Simulation summary

At the DFT (r2SCAN) level, Y₃Zr₄Rh₆B₈ [P6/mmm] shows a volume of 13.8 Å^3/atom.
At the DFT (r2SCAN) level, Mn₃Ir₇Al₆ [P4mm] shows a formation energy of -0.84 eV per atom.
At the hybrid DFT (HSE06) level, CuAsO₃ [Pnna] shows a calculated minimum direct band gap of 2.22 eV and a calculated band gap in the presence of spin-orbit coupling of 2.21 eV.
According to r²SCAN+rVV10, Mg₃AgSb₃ [P3m1] has a volume of 24.9 Å^3/atom.
At the DFT (r2SCAN) level, FeScAlVN₄ [P4mm] shows a largest local moment of 3.57 μB, a magnetization of 0.00 T, a magnitude of the spin polarisation P at the Fermi energy of 0.00 % and a FM stabilisation energy against the most favourable competing order of -135 meV per magnetic atom.
According to DFT (r2SCAN), BiAlO₃ [Pna2₁] (spin-paired calculation) has a calculated electronic band gap of 3.71 eV.
At the evGW0 level, Be₂SiO₄ (beryllium silicate) [Pc] shows a calculated electronic band gap of 10.02 eV. Experiment gives Be2SiO4 (R-3) a band gap of 8.5 eV (single crystal, 300 K, estimate from VUV reflection and luminescence excitation spectra).
According to DFT (r2SCAN), LaN (lanthanum nitride) [P6₃/mmc] has a formation energy of -1.48 eV per atom. In experiments on LaN (Fm-3m), the formation enthalpy is -303 kJ/mol, or -1.57 eV/atom (298 K).
According to r²SCAN+rVV10, MoSn3As6 [P21] has a density ρ of 6.86 g/cm3, a decomposition energy ΔE_d (compound minus competing phases) of 72 meV atom⁻¹, a cohesive energy (E_coh) of 3.55 eV per atom and a density of states at the Fermi level of 0.30 per eV per atom.
According to DFT (r2SCAN), Bi₃HfIr₄O₁₄ [R3̄m] has a density ρ of 11.19 g/cm3, a decomposition energy ΔE_d (compound minus competing phases) of 49 meV atom⁻¹, a cohesive energy (E_coh) of 5.10 eV per atom and a density of states at the Fermi level of 0.35 per eV per atom.
According to DFT (r2SCAN), La₃MnFe₂C₆ [Amm2] has a shear modulus of elasticity of 79 GPa and an elastic modulus (E) of 196 GPa.
At the DFT (r2SCAN) level, TbH₃ (terbium trihydride) [Pmma] shows a density ρ of 7.66 g/cm3. In experiments on TbH3 (hexagonal, P-3c1), the density is 6.81 g/cm³.
According to r²SCAN+rVV10, CuInGe₂P₄ [P2₁2₁2₁] has a volume of 20.5 Å^3/atom.
At the r²SCAN+rVV10 level, BiGaO₂(CO₃) [Pbcm] shows a volume of 12.3 Å^3/atom.
According to DFT (r2SCAN), Lu₂RuO₆ [C2/c] has a calculated electronic band gap of 0.88 eV.
According to a learned potential, Reuss's bound at 300 K, on a structure that the potential relaxed and DFT didn't, wurtzite-derived beryllium silicon nitride has a K_R (300 K, MLIP) of 230.2 GPa.
According to r²SCAN+rVV10, CsKP₂ [P2₁2₁2₁] has a density ρ of 3.10 g/cm3, a decomposition energy ΔE_d (compound minus competing phases) of 22 meV atom⁻¹ and a cohesive energy (E_coh) of 2.75 eV per atom.
At the DFT (r2SCAN) level, Ba₃MgO₄ [Pmmm] shows a magnetization M of 0.00 μB/atom.
According to DFT (r2SCAN), the (112) surface of Ti3Mn4Al [P4/mmm] has a surface energy σ of 1.80 J/m².
At the r²SCAN+rVV10 level, PNTe [P6̄2m] shows a magnetization M of 0.00 μB/atom.
At the DFT (r2SCAN) level, W2RuSi3 [P21] shows a formation energy of -0.30 eV per atom.
According to PET-OMat, anharmonic (SCPH), on a structure that the potential relaxed and DFT didn't, ScFeC₂ [P6₃/mmc] (temperature: 300) has a lowest static phonon frequency in the supercell at 300 K (SCPH, machine-learned potential) of -151 cm⁻¹, a static ω of the softest cell-doubling phonon (T = 300 K, SCPH, ML potential) of 89 cm⁻¹, a SCPH anharmonicity parameter σ at T = 300 K with quantum nuclear motion, using a machine-learning interatomic potential of 0.28, a lowest temperature of dynamical stability from SCPH with an MLIP of 1300 K and an anharmonicity measure σ^A at 300 K without zero-point motion (SCPH, machine-learned potential) of 0.27.
According to DFT (r2SCAN), the (113) surface plane of LiScCo₂Pd₂Sn₂ [P4mm] has a surface energy σ of 1.38 J/m².
According to DFT (r2SCAN), NiTa₂NbN₄ [Pnnm] has a compression modulus of 308 GPa.
At the DFT (r2SCAN) level, the (101) surface plane of MnCr₂VTe₆ [I4₁/amd] shows a surface energy σ of 0.44 J/m².
At the r²SCAN+U level, Fe4Mo3O14 [P42/mcm] shows a magnetization allowing for noncollinear spins of 0.25 T and an E_FM − E_min (minimum over collinear and non-collinear orders) of 154 meV per magnetic atom.
At the r²SCAN+rVV10 level, Bi₂WO₇ [C2] shows a largest local moment of 0.58 μB, a magnetization of 0.02 T and a FM stabilisation energy against the most favourable competing order of -12 meV per magnetic atom.
At the r²SCAN+rVV10 level, 2H-molybdenum diselenide shows a density ρ of 6.81 g/cm3 and a cohesive energy (E_coh) of 4.56 eV per atom. Experiment gives it a density of 6.9 g/cm³ and a cohesive energy of 4.55 eV per atom (heats of formation).
At the r²SCAN+rVV10 level, Cu₅AgP₂ [P4/mmm] shows a formation energy of 0.12 eV per atom.
According to DFT (r2SCAN), Cu3Ti2TaO8 [C2] has a magnetization M of 0.00 μB/atom.
At the DFT (r2SCAN) level, CoNi₃Si₂ [Pmn2₁] (remark: the magnetic order is undecided) shows a magnetization M of 0.00 μB/atom.
According to r²SCAN+U+rVV10, FeScSb₂O₆ [P2₁/c] has a formation energy of -2.14 eV per atom.